First-principles data

| Compound | Symmetry | System | Functional | Remark | max. atomic spin moment ms [μ_B] | experiment |
|---|---|---|---|---|---|---|
| GaAlSb2 | P3m1 | neutral Sb-on-Ga antisite (site 3 of 3), 36-atom cell | RPBE | - | 0.001 | - |
| HfSiC2 | R3m, No. 160 | Hf-site Nb, under +2.25% of biaxial strain in the (0001) plane (on the ordered crystal's own axes), 1 in 7 | r2SCAN | - | 0.166 | - |
| Ni3LiNa2O6(001) surface | P-1, No. 2 | 12.4 Å film | PBE | - | 0.820 | - |
| wolframite-type WNiO4 | - | - | revPBE | - | 1.576 | ordered moment = 2.25 μB (single crystal, for Ni, single-crystal neutron diffraction) |
| MnBi2Te4 | R-3m | - | LDA | - | 4.588 | ordered moment = 4.04 μB (for Mn, 10 K, neutron powder diffraction) |
| Mn2Ba3O8 | R-3m, No. 166 | - | PBEsol | - | 1.573 | - |
| GaNiNa2F7 | Imma, No. 74 | - | optB88-vdW | not the ground state | 1.687 | - |
| Ca2Ti2MnO8 | C2/m | (110) surface, 15.6 Å film | B3LYP | - | 2.557 | - |